Computed values

Cu2 Hf1 (#191), (11-20)-oriented surface, 12.7 Å thick film by HSE06 → calculated band gap E$_g$ 0.00 eV
Mo2 Nb3 W1 (#8), (010)-oriented surface, 9.6 Å thick film by HSE06 → calculated band gap E$_g$ 0.00 eV
C1 S1 V2 (#166), (11-20)-oriented surface, 4.6 Å thick film by HISS → calculated band gap E$_g$ 0.00 eV
VRu3 (P63/mmc), (0001) surface, 6.3 Å film by PBEsol → calculated band gap E$_g$ 0.00 eV
Ag1 Hg1 Rb1 Se2 (#119) by HSE06 → calculated band gap E$_g$ 0.95 eV
Ag2RuBr6 (R-3), sheet, 1 layer by PBEsol+DMFT → calculated band gap E$_g$ 0.00 eV
ordered GaTe$_{0.5}$Se$_{0.5}$ (#62) by HSE06+D3 → calculated band gap E$_g$ 1.39 eV [experiment: GaTe0.5Se0.5 (alloy, monoclinic, C2/m): band gap 1.8 eV (nanostructure, photoluminescence)]
As1 Sn2 Te1 (#160) by HSE06 → calculated band gap E$_g$ 0.00 eV
Ag1 Al2 Cu1 Te4 (#121) by HSEsol → calculated band gap E$_g$ 1.48 eV
Ag1 In8 (#139), (100)-oriented surface, 4.9 Å thick film by HSE06 → calculated band gap E$_g$ 0.00 eV
C1 N1, film with its surfaces parallel to the (010) planes, thickness: approx. 11 Å by HSE06 → calculated band gap E$_g$ 0.00 eV
Ag1 S1 Se2 Sr1 Y1 (#63) by DD-r2SCANH → calculated band gap E$_g$ 2.60 eV